First-principles data

YRhSb [F-43m], (110) facet, 11.4 Å thick film by AM05 → E_vac − E_F 3.18 eV
NbW₃Mo₂C₃ [P3m1] by DFT-HSE06 → DOS within ~0.4 eV of E_F 0.348 states/eV per atom
SrLaAu3 [Cmcm], (001) surface, 6.9 Å film by WC (remark: doubtful: it includes the strain energy of another functional's geometry) → surface energy σ 1.17 J m⁻²
Ta₈Cr [I4/mmm], (110) facet, 6.9 Å thick film by r2SCAN+rVV10 → surface energy σ 2.87 J m⁻²
PtCu₃ [I4/mmm], (100) facet, 7.4 Å thick film by DFT-PBEsol → surface energy σ 1.96 J m⁻²
Gd₂Pd₆In [P-3m1] by DFT-PBEsol → unit cell dimension a 5.662 Å, lattice constant c 6.003 Å, density 10.64 g cm⁻³, mean distance to the closest neighbouring atom 2.671 Å, mean separation ⟨d⟩ between gadolinium and its 15 closest neighbors 3.221 Å
BeSiSb₂ [I-42d], (110) facet, 10.2 Å thick film by DFT (LDA) → ionization potential (IP) 4.84 eV
phi-AgIn₂ [I4/mcm], Al at the In position, substituted fraction x = 1/16 by DFT-r2SCAN → energy of substitution 0.42 eV
WRhNi₆ [I4/mmm], (100) facet, 3.6 Å thick film by DFT-r2SCAN → total magnetic moment per atom 0.26 μ_B/atom
FeZnSnO₄ [Imma], neutral Fe on the Sn site, 28-atom host supercell, chemical potentials taken from the elemental phases by DFT-r2SCAN → ΔE_f -0.62 eV
TlSnCl3 [R-3], In substituting for Sn, 1 in 6 by DFT-HSE06 → computed maximum bandgap in the neighbourhood of the Fermi energy 1.507 eV, computed electronic gap between occupied and empty levels 1.145 eV, M_tot per cell 1 μB, largest single-site spin moment (m_max) 0.400 μB
Ru2Pt3 [R-3m], Au substituting for Pt (next to 12 Pt), 1 in 21 by DFT-HSE06 (remark: doubtful: it includes the strain energy of another functional's geometry) → energy of substitution 0.38 eV
MgZn7S7Te [P1], neutral Mg-on-Zn antisite (site 2 of 7), 32-atom cell, from the pure elements by DFT-r2SCAN → ΔE_f -1.18 eV
In4GaP4As [Imm2], (100) surface, 8.2 Å film by DFT-r2SCAN → EA 3.87 eV
YScPt₂ [Fm-3m], Nb at the Sc position, substituted fraction x = 1/8 by DFT-HSE06 → DOS within ~0.4 eV of E_F 0.472 states/eV per atom
RhCo₂Ag [P3m1] by r2SCAN+rVV10 → DOS within ~0.4 eV of E_F 0.779 states/eV per atom, spin polarisation of the electronic states near the Fermi level -48.07 %, largest single-site spin moment (m_max) 2.088 μB
Pt₅Al [P4/mmm], (101) facet, 10.8 Å thick film by DFT-r2SCAN → DOS within ~0.2 eV of E_F 0.863 states/eV per atom
Na₂MnSnSe₄ [I-4], Cr at the Mn position, substituted fraction x = 1/4 by DFT-r2SCAN → unit cell dimension a 6.950 Å, lattice constant c 9.329 Å, average distance from the impurity site to the 4 nearest atoms 2.501 Å, per-atom volume change ΔV/V_0 -3.459 %
MoPt₂Se₄STe [P1] by rev-vdW-DF2 → computed band-gap energy 0.00 eV
CaCu2In [Pmma], (001) surface, 14.3 Å film by DFT-PBEsol → computed band-gap energy 0.00 eV
GeBi₄Te₇ [P-3m1], Au at the Bi position (site 2 of 2), substituted fraction x = 1/12 by DD-RSH-CAM → computed maximum bandgap in the neighbourhood of the Fermi energy 0.407 eV, computed electronic gap between occupied and empty levels 0.191 eV [measured: undoped GeBi4Te7 (P-3m1): band gap = 0.22 eV (0 K, intrinsic conductivity against temperature)]
Mo₃VSe₈ [Pmm2] by rVV10 → DOS within ~0.4 eV of E_F 0.384 states/eV per atom
Y2AgNi3Ge4 [C222], La substituting for Y, 1 in 6 by HISS → DOS within ~0.4 eV of E_F 0.307 states/eV per atom
Ti₅Al₂C₃ MAX phase, N at the C position (site 2 of 2), N doping level: 16.7% by v2-sregTM → DOS within ~0.4 eV of E_F 0.361 states/eV per atom
Sc₃P₂ [Pnma], As at the P position (7-fold site), substituted fraction x = 1/16 by DFT-PBEsol → energy of substitution 0.42 eV
Ag₂S₃ [Fdd2], (100) facet, 6.0 Å thick film by DFT-PBEsol → computed smallest valence-to-conduction band gap at the same k-point 1.049 eV
Sc₅Au₄In [P4/mmm], (110) facet, 9.5 Å thick film by DFT-r2SCAN → DOS within ~0.2 eV of E_F 0.751 states/eV per atom
Au3In2Sb2 [P-1] by DFT-PBEsol → cell volume per atom 23.4 A^3/atom
Cd₆HgS₄Se₃ [R3m], neutral S self-interstitial, 42-atom host supercell, chemical potentials taken from the elemental phases by DFT (LDA) (remark: doubtful: it includes the strain energy of another functional's geometry) → ΔE_f 0.77 eV
Tl2ZrBr6 [C2/m], (001) surface, 12.2 Å film by DFT-HSE06 → ionization potential (IP) 7.27 eV
Fe₅Ni₆Ge, slab model of the (001) surface, about 10 Å thick, orientation given in the ordered crystal's axes, with manganese in place of the outermost iron by DFT-r2SCAN → computed band-gap energy 0.00 eV
InGa4NAs4 [Cm], neutral Ga vacancy (site 3 of 4), 30-atom cell by DFT-r2SCAN (remark: doubtful: the moment doesn't fit the electron count, so bands are partly filled on this k-mesh) → computed electronic gap between occupied and empty levels 0.000 eV